Simulation summary

crystal	space group	system	method	remark	result	experiment
GaAl2N3	Cmc2_1, #36	on the lattice of InAl2N3	B3LYP	-	theoretical VBM–CBM gap 4.20 eV	GaAl2N3 (alloy, P63mc): band gap 4.87 eV (film, optical transmittance and reflectance)
W3VS7Se	P3m1, #156	-2% biaxial strain in the (0001) plane	PBE+D3(BJ)	-	net magnetization 0.05 μ_B/atom	-
3R-WS2	-	-2% biaxial strain in the (10-10) plane	optB88-vdW	without LO-TO splitting	ω_max(Γ) 429 cm-1	unstrained WS2 (P63/mmc): highest zone-centre phonon 438.3 cm⁻¹ (powder, 300 K, infrared reflectance)
WC-type MoP	-	-1.6% biaxial strain in the (0001) plane	PBE	-	lowest zone-centre optic mode frequency (negative when imaginary) 404.4 cm-1	-
CoNiB2	Amm2, #38	+3% biaxial strain in the (001) plane	PBEsol	-	average DOS within approximately ±0.2 eV of the Fermi level 0.537 states/eV per atom; ⟨v_F⟩ 3.142 10⁵ m/s; strain energy 19.65 meV/atom	-
Na3PS2Se2	Fmm2, #42	-	PBEsol	-	length of lattice vector a 9.578 Å; lattice parameter b 10.41 Å; lattice constant c 7.170 Å; density 2.993 g/cc; average distance from each atom to its closest neighbor 2.386 Å	-
TiC	P6_3mc, #186	on the lattice of SnC	PBEsol	without LO-TO splitting	ω_max(Γ) 495 cm-1	-
Cs2SnGeCl6	Pm, #6	-	AM05	-	electron effective mass m* 2.96 m0	-
tetragonal rutile VO2	-	-1.2% biaxial strain in the (110) plane	PET-OMat-S (machine-learned potential)	doubtful: it relaxed to a cell whose proportions differ from the given one's by over 8%	strain energy 5.121 meV/atom; ⟨σ_∥⟩ (tension positive) -6.760 GPa	-
Cu2V3S6Te	P-62m, #189	-	PBEsol	-	E_f -0.78 eV per atom	-
Al3P2As	Cc	-	r2SCAN	-	harmonic mean of the directional hole effective masses 0.338 m0	-
In4TeSeS2	P3m1	-	HSE06	-	theoretical VBM–CBM gap 0.96 eV	-
LaYGa2O6	P4/mmm, #123	at 12 GPa	LDA	doubtful	harmonic mean of the directional hole effective masses 0.636 m0	-
BaCaHfTiO6	F-43m	-	r2SCAN	-	theoretical min. direct gap 2.976 eV	-
Rb2PtH6	Fm-3m	on the lattice of Cs2PtH6	vdW-DF	-	theoretical min. direct gap 4.309 eV	-
Mg2MoP2F	P-6m2, #187	-	PBEsol	-	volume 16.8 Å^3/atom	-
Na2IrO3	C2/m, #12	+1.2% uniaxial strain along [010]	PBEsol	-	average DOS within approximately ±0.4 eV of the Fermi level 0.480 states/eV per atom; degree of spin polarisation around E_F -37.74 %; largest atomic spin magnetic moment 0.436 μ_B; strain energy 0.666 meV/atom; applied uniaxial stress (σ > 0 for tension) 1.646 GPa	unstrained Na2IrO3 (C2/m): ordered moment 0.22 μB (for Ir, zigzag order, neutron diffraction)
Al4NPAs2	R3m, #160	-	PET-OMat-S (machine-learned potential)	without LO-TO splitting	ω_max(Γ) 671 cm-1	-
WMo3N4	P2/m, #10	+2% uniaxial strain along [010]	PBE	-	maximum first-shell bond length around tungsten 2.178 Å; average transverse strain -0.472 %	-
MoReS2Te2	P-6m2, #187	-	rev-vdW-DF2	-	E_f -0.26 eV per atom	-
Ag2H2PCl	Amm2	at 3 GPa	PBE+D3(BJ)	-	length of lattice vector a 3.490 Å; lattice parameter b 4.122 Å; lattice constant c 11.30 Å; density 5.806 g/cc; average distance from each atom to its closest neighbor 1.929 Å; minimum first-shell distance around Ag 2.067 Å	-
Ge2InSbTe5	Cm, #8	+4.5% biaxial strain in the (100) plane	PBE	-	theoretical VBM–CBM gap 0.23 eV	-
Zr5CN4	R-3m, #166	-	PBEsol	-	volume 12.0 Å^3/atom	-
Mo2SSe3	P-6m2, #187	+1.5% biaxial strain in the (0001) plane	LDA	-	theoretical min. direct gap 0.778 eV	-
Mo4S7Se	P3m1, #156	at 3 GPa	PBE+D3(BJ)	-	length of lattice vector a 3.137 Å; lattice constant c 23.57 Å; density 5.681 g/cc; average distance from each atom to its closest neighbor 2.400 Å; minimum first-shell distance around Mo 2.383 Å; maximum first-shell bond length around molybdenum 2.506 Å	-
CdP2SnS6	-	sheet	optB88-vdW	-	EA 4.04 eV	-
orthorhombic Sb2Se3	Pnma	+3% biaxial strain in the (100) plane, other dimensions held	r2SCAN	-	theoretical min. direct gap 1.133 eV	unstrained Sb2Se3 (orthorhombic, Pnma): smallest direct gap 1.17 eV (298 K)
Zn2SeTe	P3m1, #156	+2% uniaxial strain along [0001]	LDA	-	theoretical min. direct gap 0.354 eV	unstrained ZnSe0.5Te0.5 (alloy, F-43m): band gap 2.12 eV
ZrNbC2	R-3m, #166	-	SCAN	-	electronic density of states at the Fermi level N(E_F) 0.314 states/eV per atom; ⟨v_F⟩ 7.150 10⁵ m/s	-
DyZn	Pm-3m	-	WC	-	average DOS within approximately ±0.2 eV of the Fermi level 8.077 states/eV per atom; ⟨v_F⟩ 0.465 10⁵ m/s; degree of spin polarisation around E_F -87.92 %; largest atomic spin magnetic moment 4.659 μ_B	-
AuNiPdSn	P3m1, #156	-	PET-OMat-S (machine-learned potential)	-	C44 24.70 GPa; Poisson's ratio ν_H in the Hill approximation 0.420; longitudinal acoustic velocity (polycrystalline average) 3.347 km/s; polycrystalline transverse sound velocity 1.240 km/s; Debye temperature from elastic constants 158.1 K	-
GaAlP2	P3m1, #156	-	RPBE	-	volume 21.6 Å^3/atom	-